Computed values

Q: What does HSE06+D3 give for ZrSn5S12 [P2/m]?
A: The net spin moment is 0.00 μ_B/atom.

Task: estimate the r²SCAN result for the (201) face of hafnium phosphide Hf3P2 [No. 62].
Answer: work function φ 3.76 eV

Q: What does r²SCAN give for NiGe2Te2Se2 [No. 166]?
A: The net spin moment is 0.04 μ_B/atom.

Task: estimate the r2SCAN+rVV10 result for the Ba-Sr-Ca-Pt compound BaSr3CaPt5 [No. 63].
Answer: enthalpy of formation -0.82 eV/atom

Task: estimate the VASP (PBEsol with hybrid band edges) result for CuInSe2, doped with 10^19 cm⁻³ Mg, grown at 850 °C with anion share 1 and copper share 1.
Answer: acceptor level above the valence band maximum 0.0386 eV, log₁₀ of the concentration of compensating charges in cm⁻³ 20.71 and dopant chemical potential relative to saturation -0.587 eV

Q: What does HSE06, with the vacuum from r2SCAN+rVV10 give for the (100) surface of TlAl2AsS2 [P-4m2]?
A: The ionisation energy calculated with HSE06 is 5.50 eV and the E_vac − EC (HSE06) is 3.66 eV.

Q: What does r2SCAN+U give for a neutral vacant O site in silver chromium oxide Ag6Cr2O9 [No. 225] (under oxygen-rich conditions)?
A: The E_f is -0.32 eV.

Q: What does our DFT code (PBEsol) give for HfO2: monoclinic HfO2 with 1 O and 3 H added, in charge state −1, structure b96907?
A: The energy relative to the initial configuration is -2.49 eV.

Q: What does VASP (PBE) give for 2H-C (20 µm thick, doping 2.8e16 cm⁻³) (remark: an upper limit)?
A: The decimal logarithm of the current density due to tunnelling at breakdown is -20 A/cm².

Q: What does r2SCAN+rVV10, averaged at 300 K give for the lead zinc fluoride PbZnF6 [No. 148]?
A: The average hole effective mass is 3.01 m_0.

Q: What does r²SCAN give for the potassium bismuth fluoride KBiF4 [No. 123]?
A: The enthalpy of formation is -2.78 eV/atom.

Q: What does r²SCAN give for the yttrium tungsten oxide Y6WO12 [No. 148]?
A: The enthalpy of formation is -3.63 eV/atom.
As measured, Y6WO12 (R-3) has a formation enthalpy of -6694 kJ/mol.

Task: estimate the HSE result for RhOF [Pmmn].
Answer: calculated direct band gap 2.12 eV

Task: estimate the r²SCAN result for the (100) face of CuGeP2 [No. 122].
Answer: surface formation energy 0.87 J/m^2

Task: estimate the r²SCAN result for ThCr2Si2-type PrCo2P2.
Answer: enthalpy of formation -0.98 eV/atom

Q: What does our DFT code (r2SCAN) give for GaAs–20% GaP solid solution with 10^19.05 cm⁻³ Be doping, grown at 1000 °C (anion share 0.53)?
A: The log10 of the hole concentration in cm⁻³ is 19.05, the log₁₀(solubility/cm⁻³) is 21.05 and the dopant chemical potential relative to saturation is -0.922 eV.

Task: estimate the GGA-PBE result for orthorhombic CrB.
Answer: atomic volume 8.3 Å3/atom
Experimentally, CrB (Cmcm) has a volume of 8.50 Å³/atom (diffraction).

Task: estimate the GGA-PBE result for the (103) face of Re-Al compound Re2Al [No. 139].
Answer: work function φ 5.04 eV

Task: estimate the the learned potential PET-MAD, at its own relaxed structure and not DFT's result for Sc2Cu5As5 [I4/mmm].
Answer: volume after relaxation with a machine learning potential 15.52 Å3/atom, formation energy ΔEf with structures relaxed and evaluated by a machine-learned interatomic potential -0.500 eV/atom and ΔE_MLIP vs. competing phases (all phases MLIP-relaxed) 33 meV per atom

Task: estimate the r²SCAN result for ReMn3Os2 [P4/mmm].
Answer: net spin moment 1.36 μ_B/atom

Q: What does r²SCAN give for Rb2SiF6 [No. 225]?
A: The atomic volume is 16.5 Å3/atom.

Q: What does r²SCAN give for ThPS [No. 129]?
A: The atomic volume is 21.6 Å3/atom.

Q: What does r2SCAN+rVV10 give for 1T-TaS2?
A: The net spin moment is 0.00 μ_B/atom.

Q: What does GGA-PBE give for the (211) face of La-Ir compound LaIr [No. 221]?
A: The surface formation energy is 0.81 J/m^2.

Task: estimate the DFT code (PBE-D3) result for Me3SiOMe (T = 150 °C).
Answer: saddle-point energy on oxide 0.86 eV, reaction energy on oxide -0.26 eV and log₁₀(selectivity for oxide) 2.89

Q: What does r2SCAN+rVV10 give for the platinum bismuth antimonide Pt2BiSb [No. 187]?
A: The net spin moment is 0.00 μ_B/atom.

Task: estimate the HSE (32% exact exchange) defect energies with charge neutrality result for 10^19.5 cm⁻³ Si in AlGaN with 80% Al, grown at 900 °C and Δμ(N) = −0.75 eV (remark: the most electrons that any dose of the donor gives).
Answer: base-10 logarithm of the doping limit per cm³ 15.75

Q: What does r2SCAN+rVV10 give for Ba2TeF2 [No. 164]?
A: The net spin moment is 0.00 μ_B/atom.

Q: What does r²SCAN give for the lithium lead fluoride LiPbF3 [No. 160]?
A: The atomic volume is 12.2 Å3/atom.

Q: What does r²SCAN give for the (10-14) face of La2NH [No. 166]?
A: The work function φ is 2.60 eV.

Task: estimate the r²SCAN result for the rhodium platinum phosphide Rh4Pt2P [No. 123].
Answer: enthalpy of formation -0.29 eV/atom

Task: estimate the r²SCAN result for the calcium zirconium tantalum nitride Ca3Zr2Ta2N8 [No. 5].
Answer: net spin moment 0.00 μ_B/atom